Computed values

KGaSe2 (space group I4/mcm) / r²SCAN+rVV10 (remark: without LO-TO splitting) / maximum zone-center phonon frequency (no LO-TO splitting) 279 cm^-1
KAcO2 (space group P63/mmc) / PBEsol (remark: without LO-TO splitting) / maximum zone-center phonon frequency (no LO-TO splitting) 400 cm^-1
Rb2Nb2OSe5 (space group P21) / r²SCAN+rVV10 (remark: without LO-TO splitting) / maximum zone-center phonon frequency (no LO-TO splitting) 602 cm^-1
NaTl2BiF6 (space group Fm-3m) / HSE06 (remark: without LO-TO splitting) / maximum zone-center phonon frequency (no LO-TO splitting) 467 cm^-1
Cs2SnGeBr6 (space group R3m) / r²SCAN+rVV10 (remark: without LO-TO splitting) / maximum zone-center phonon frequency (no LO-TO splitting) 181 cm^-1
Cs2Na3(CN2)2(N3) (space group Fmm2) / PBEsol (remark: without LO-TO splitting) / maximum zone-center phonon frequency (no LO-TO splitting) 2139 cm^-1
K3Au3P2 (space group R-3m) / r²SCAN+rVV10 (remark: without LO-TO splitting) / maximum zone-center phonon frequency (no LO-TO splitting) 348 cm^-1
Bi2TeSeS (space group R3m) / r²SCAN+rVV10 (remark: without LO-TO splitting) / maximum zone-center phonon frequency (no LO-TO splitting) 226 cm^-1
RbOH (space group Cmc21) / r²SCAN (remark: without LO-TO splitting) / maximum zone-center phonon frequency (no LO-TO splitting) 3568 cm^-1
tetradymite (Bi2Te2S) / r²SCAN+rVV10 (remark: without LO-TO splitting) / maximum zone-center phonon frequency (no LO-TO splitting) 203 cm^-1
ZnGeP2S6 (space group R3) / r²SCAN+D4 (remark: without LO-TO splitting) / maximum zone-center phonon frequency (no LO-TO splitting) 573 cm^-1
BeBrCl (space group Cmmm) / r²SCAN+rVV10 (remark: without LO-TO splitting) / maximum zone-center phonon frequency (no LO-TO splitting) 645 cm^-1
Ho5O7Cl (space group R-3m) / r²SCAN+D4 (remark: without LO-TO splitting) / maximum zone-center phonon frequency (no LO-TO splitting) 563 cm^-1
TlScOF2 (space group P4/mmm) / PBEsol (remark: without LO-TO splitting) / maximum zone-center phonon frequency (no LO-TO splitting) 390 cm^-1
cesium aluminum molybdate (space group P-3m1) / HSE06 (remark: without LO-TO splitting) / maximum zone-center phonon frequency (no LO-TO splitting) 1041 cm^-1
Na2TlSb (space group Fm-3m) / HSE06 (remark: without LO-TO splitting) / maximum zone-center phonon frequency (no LO-TO splitting) 159 cm^-1
K2Na(BF4)3 (space group C2) / r²SCAN+rVV10 (remark: without LO-TO splitting) / maximum zone-center phonon frequency (no LO-TO splitting) 1151 cm^-1
BaZrN2 (space group P4/nmm) / r²SCAN+rVV10 (remark: without LO-TO splitting) / maximum zone-center phonon frequency (no LO-TO splitting) 717 cm^-1
B-vanadium pentoxide / r²SCAN (remark: without LO-TO splitting) / maximum zone-center phonon frequency (no LO-TO splitting) 966 cm^-1; vs lab value: V2O5 (layered V2O5 (PDF 41-1426), Pmmn): highest zone-centre phonon 996 cm⁻¹ (powder, operando Raman spectroscopy)
Cd(IO3)2 (space group P21) / PBEsol (remark: without LO-TO splitting) / maximum zone-center phonon frequency (no LO-TO splitting) 775 cm^-1; vs lab value: Cd(IO3)2 (P212121): highest zone-centre phonon 813 cm⁻¹ (powder, 35 K, infrared absorbance)
RbAgSb2Te4 (space group R-3m) / r²SCAN+rVV10 (remark: without LO-TO splitting) / maximum zone-center phonon frequency (no LO-TO splitting) 163 cm^-1
Na2CuSbCl6 (space group R3) / r²SCAN+rVV10 (remark: without LO-TO splitting) / maximum zone-center phonon frequency (no LO-TO splitting) 274 cm^-1
InPaO4 (space group R-3m) / r²SCAN (remark: without LO-TO splitting) / maximum zone-center phonon frequency (no LO-TO splitting) 591 cm^-1
KZrSnF7 (space group Cmcm) / r²SCAN+rVV10 (remark: without LO-TO splitting) / maximum zone-center phonon frequency (no LO-TO splitting) 577 cm^-1